Computed values

PBE run on HgZn5S5Te (space group P3m1) finished: lattice constant a = 3.954 Å, c lattice constant = 19.90 Å
PBEsol run on GeSiO4 (space group #109) finished: lattice constant a = 6.096 Å, c lattice constant = 5.576 Å
PBE run on Ta3Mo3C4Si2 (space group #164), vanadium on the Mo site (3-fold site), 16.7% V finished: lattice constant a = 3.120 Å, c lattice constant = 17.66 Å, mean distance between the dopant and its 3 nearest neighbours = 2.087 Å, change in average atomic volume = -0.811 %
PBE run on Y3TaO7 (space group #63), Zr on the Y site (ZrY) (8-fold site), 16.7% Zr finished: lattice constant a = 7.384 Å, b-axis length = 10.52 Å, c lattice constant = 7.407 Å, mean distance between the dopant and its 8 nearest neighbours = 2.323 Å, change in average atomic volume = -2.592 %
PBEsol run on TaMnSi (space group #157) finished: lattice constant a = 6.342 Å, c lattice constant = 3.459 Å
PBEsol run on Ni3Cu3Sn2 (space group #187) finished: lattice constant a = 5.345 Å, c lattice constant = 4.223 Å
PBE run on CdHgSSe (space group #160), As on the Se site (AsSe), 14.3% As finished: lattice constant a = 4.305 Å, c lattice constant = 21.20 Å, mean distance between the dopant and its 4 nearest neighbours = 2.607 Å, change in average atomic volume = -0.135 %
PBE run on W2As3 (space group #12) finished: lattice constant a = 13.48 Å, b-axis length = 3.308 Å, c lattice constant = 9.687 Å, angle between the a and c axes of the conventional cell = 124.8 ° [observed: a = 13.322, b = 3.277, c = 9.593 Å (295 K, powder XRD, on the paper's own axes)]
PBE+D3(BJ) run on t-elemental selenium finished: lattice constant a = 4.040 Å, c lattice constant = 5.135 Å [observed: a = 4.364, c = 4.959 Å (trigonal A8, 298 K)]
PBEsol run on Ni2AgIn (space group #187) finished: lattice constant a = 5.004 Å, c lattice constant = 8.753 Å, density = 8.925 g cm⁻³, mean nearest-neighbour distance = 2.556 Å, avg. distance from Ag to its 13 NNs = 2.910 Å
PBEsol run on In2AlAs3 (space group #8), Hg on the Al site (HgAl), 1 in 5 finished: lattice constant a = 7.293 Å, b-axis length = 12.68 Å, c lattice constant = 4.223 Å, mean distance between the dopant and its 4 nearest neighbours = 2.610 Å, change in average atomic volume = 1.212 %
LDA run on Mg3CdZn2O6 (space group #156), N on the O site (NO) (next to 3 Cd and 1 Mg), 16.7% N finished: lattice constant a = 3.251 Å, mean distance between the dopant and its 4 nearest neighbours = 2.106 Å, change in average atomic volume = 0.342 %
r²SCAN run on elemental rubidium (Rb) (space group #229), substitutional Cs (CsRb), 1 in 32 finished: lattice constant a = 5.760 Å, mean distance between the dopant and its 8 nearest neighbours = 5.070 Å, change in average atomic volume = 0.748 %
PBEsol run on half-Heusler MgCuSb finished: lattice constant a = 6.166 Å [observed: a = 6.168 Å (MgAgAs type (half-Heusler))]
PBEsol run on Mg6CdZnO8 (space group #123) finished: lattice constant a = 4.325 Å, c lattice constant = 8.580 Å
r²SCAN run on tausonite (strontium titanium trioxide), Bi on the Sr site (BiSr), 1 in 8 finished: lattice constant a = 3.914 Å, mean distance between the dopant and its 12 nearest neighbours = 2.726 Å, change in average atomic volume = 0.072 %